| Crystal | Space group | System | Method | Remark | Result | observed |
|---|---|---|---|---|---|---|
| rhombohedral Ti2NO | R-3m, rhombohedral | (11-20)-oriented surface, film 6.0 angstroms in thickness | PBE | - | electronic density of states near the Fermi level (within about 0.2 eV) 0.829 states/eV per atom | - |
| Ruddlesden–Popper Li2SrNb2O7 | Cmcm, orthorhombic | - | PBE | - | lattice constant a 18.24 Å; lattice parameter b 5.633 Å; c-axis length 5.622 Å | a = 18.007, b = 5.598, c = 5.592 Å (diffraction, on the paper's own axes) |
| orthorhombic Ti2WSi6 | C222, orthorhombic | (001)-oriented surface, film 19.4 angstroms in thickness | PBEsol | - | work function 3.81 eV | - |
| WSSe | - | bismuth substitutional on sulfur (Bi_S) in a sheet, 1 of 12 replaced | PW91 | - | maximum spin magnetic moment on a single atom 0.227 Bohr magnetons | - |
| trigonal SnGe4C | P3m1, trigonal | (11-20)-oriented surface, film 7.7 angstroms in thickness | r²SCAN | - | electronic density of states near the Fermi level (within about 0.2 eV) 0.302 states/eV per atom | - |
| hexagonal ordered W0.25Mo0.75N | P-6m2, hexagonal | neutral molybdenum-site vacancy (V_Mo) (site 1 of 2), cell size N_atoms = 32 | PBEsol | - | average displacement of first-nearest-neighbor atoms away from the defect site 0.024 Å; maximum host-atom displacement Δr_max 0.168 Å | - |
| inverse perovskite Sc3AlC | - | gallium substitutional on aluminum (Ga_Al), doped with 25% gallium | PBE | - | electronic density of states near the Fermi level (within about 0.4 eV) 0.334 states/eV per atom | - |
| chalcopyrite silver indium sulfide | - | (110)-oriented surface, film 8.2 angstroms in thickness | PBEsol | - | electron affinity (EA) 4.63 eV | - |
| orthorhombic TiTaNbN3 | Pmm2, orthorhombic | neutral tantalum-on-titanium antisite (Ta_Ti), relative to the pure elements, supercell of 24 atoms | PET-MAD-S 1.6 (machine-learned potential) | - | energy of formation 0.80 eV | - |
| trigonal NbSiC2 | P3m1, trigonal | scandium substitutional on niobium (Sc_Nb) (site 2 of 2), 1 of 8 replaced | r²SCAN | - | ΔE_sub -0.11 eV | - |
| BiSbAsPO10 | P1 | - | PBE | - | harmonic mean of the directional hole effective masses 2.448 m0; E_mix (ref. BiSbAs2O10 and BiSbP2O10, both P-1) 5.786 meV/atom | - |
| thortveitite-type indium germanate | - | (110)-oriented surface, film 5.3 angstroms in thickness | optB88-vdW | - | computed electronic band gap 1.49 eV | bulk In2Ge2O7 (C2/m): band gap 4.43 eV |
| ThNi2 | Fd-3m | neutral B interstitial, 24-atom cell, Th-rich | LDA | doubtful: it includes the strain energy of another functional's geometry | energy of formation -0.15 eV | - |
| B20 NiSi | P213 | - | r²SCAN | - | cell volume per atom 11.1 Å^3/atom | NiSi (Pnma): volume 12.09 Å³/atom (diffraction) |
| GeTiO3 | - | aluminum substitutional on germanium (Al_Ge) in a sheet, 1 of 6 replaced | SCAN | - | net spin magnetization integrated over the cell 1 Bohr magnetons; maximum spin magnetic moment on a single atom 0.156 Bohr magnetons | - |
| hexagonal silicon carbide (SiC) | P63/mmc, hexagonal | (11-20)-oriented surface, film 4.3 angstroms in thickness | PBE | doubtful: it includes the strain energy of another functional's geometry | surface energy γ 2.98 J m⁻² | SiC (hexagonal, P63mc): mean surface energy 3 J/m² |
| CdHgZnSe3 | P3m1 | (11-20) surface, 4.3 Å film | PBEsol | doubtful: it includes the strain energy of another functional's geometry | surface energy γ 0.30 J m⁻² | - |
| Al2H3P3O9 | P63/m | - | PBE | - | ΔE_f -2.03 eV per atom | - |
| monoclinic BaSr2Ca15 | C2/m, monoclinic | - | r2SCAN+SOC | doubtful: it includes the strain energy of another functional's geometry | ΔE_f 0.02 eV per atom | - |
| rhombohedral Cd3ZnTe3Se | R3m, rhombohedral | - | MS2 | doubtful: it includes the strain energy of another functional's geometry | ΔE_f -0.42 eV per atom | - |
| M'-yttrium tantalate | P2/c, monoclinic | (010)-oriented surface, film 16.3 angstroms in thickness | PBEsol | - | ionization energy 7.64 eV | - |
| rhombohedral ordered GaTe0.5Se0.5 | R3m, rhombohedral | free-standing 2D crystal, 1 layer thick | LDA | doubtful | electron affinity (EA) 4.33 eV | - |
| B20 MnSi | P213 | (001) surface, 8.9 Å film | LDA | - | work function 4.35 eV | - |
| monoclinic ordered PtGe0.25Si0.75 | Pm, monoclinic | neutral platinum-site vacancy (V_Pt) (site 1 of 4), relative to the pure elements, supercell of 32 atoms | PBEsol | - | energy of formation 1.80 eV | - |